Calculated properties

CdTi<sub>2</sub>Cl<sub>4</sub> (space group C2/m), under 2 GPa | LDA | atomic volume: 20.7 Å³ per atom
Nb<sub>3</sub>Ta<sub>3</sub>As<sub>3</sub>Sb<sub>2</sub>P (space group C2), under 6 GPa | PBEsol | atomic volume: 17.4 Å³ per atom
Pd<sub>7</sub>V (space group I4/mmm), +1% [110] uniaxial strain | HISS | atomic volume: 14.6 Å³ per atom
PbSnGeSi (space group I2<sub>1</sub>2<sub>1</sub>2<sub>1</sub>) | PBEsol | atomic volume: 28.7 Å³ per atom
Bi<sub>3</sub>O<sub>4</sub>Cl (space group P4/mmm) | PBEsol | atomic volume: 17.1 Å³ per atom; vs observed: Bi3O4Cl (C2/c): volume = 18.66 Å³/atom (293 K, diffraction)
Ga<sub>4</sub>Ir<sub>3</sub>Ru (space group Im-3m) | LDA | atomic volume: 13.4 Å³ per atom
zinc-blende SiGe (space group F-43m), -1.2% biaxial strain in the (110) plane | MS2 | atomic volume: 21.0 Å³ per atom
PtSi<sub>2</sub> (space group Fm-3m) | r2SCAN-L | atomic volume: 16.2 Å³ per atom
CsRb2KH4 (space group P4/mmm), -1.5% biaxial strain in the (001) plane | PBEsol | atomic volume: 25.9 Å³ per atom
V<sub>2</sub>Cu<sub>3</sub>O<sub>8</sub> (space group P-1) | HISS | atomic volume: 12.1 Å³ per atom; vs observed: volume = 11.98 Å³/atom (diffraction)
TiNb<sub>2</sub>SiC<sub>4</sub> (space group P3m1) | SevenNet-l3i5 (machine-learned potential) | atomic volume: 13.0 Å³ per atom
NiGe (space group P6/mmm) | optPBE-vdW | atomic volume: 14.6 Å³ per atom; vs observed: NiGe (Pnma): volume = 13.40 Å³/atom (diffraction)
PbCu<sub>2</sub>MgTe<sub>4</sub> (space group I-42m) | r2SCAN | atomic volume: 30.9 Å³ per atom
monoclinic Al₂SSeTe (space group Cm) | r2SCAN | atomic volume: 26.8 Å³ per atom
NaBaTi2O6 (space group P4/mmm) | r2SCAN+SOC | atomic volume: 12.2 Å³ per atom
Zn<sub>3</sub>CdMgS<sub>5</sub> (space group R3m) | r2SCAN | atomic volume: 21.3 Å³ per atom
MgHfZrZn (space group P4mm) | PBEsol | atomic volume: 19.7 Å³ per atom
SnYN<sub>2</sub> (space group R-3m) | LDA | atomic volume: 14.0 Å³ per atom
PdZr<sub>2</sub>N (space group P6<sub>3</sub>/mmc) | r2SCAN | atomic volume: 15.7 Å³ per atom
ZnGaInO<sub>4</sub> (space group R3m), -0.5% (10-10) biaxial strain | PET-OMAD-S+D3(BJ) (machine-learned potential) | atomic volume: 11.5 Å³ per atom
WTiN<sub>2</sub> (space group P-6m2) | r2SCAN | atomic volume: 11.3 Å³ per atom
K<sub>2</sub>NaF<sub>3</sub> (space group I4/mmm) | PET-MAD-S 1.6 (machine-learned potential) | atomic volume: 16.9 Å³ per atom
Ga<sub>5</sub>P<sub>4</sub>Sb (space group R3m) | r2SCAN+rVV10 | atomic volume: 21.6 Å³ per atom
SnGeO<sub>4</sub> (space group I-4m2) | SG4 | atomic volume: 12.2 Å³ per atom